Simulation summary

Crystal, Space group, Method, Remark, Result
Sc2Ga4O9, P63/mcm, HSE06 with spin-orbit coupling where it matters, -, me* 0.36 m_0
CsTi6O6N3, P-31m, GGA-PBEsol, -, magnetization M 0.0 μB/atom
NiCu2AgAuAl2, P4/nmm, r²SCAN, with spin-orbit coupling, energy relative to the most stable decomposition products 41 meV per atom
KLiBaCaH6, F-43m, "PBEsol ΔSCF, scaled to measurement", in a strongly distorted host, estimated lowest 4f→5d absorption energy of Ce³⁺ 1.66 eV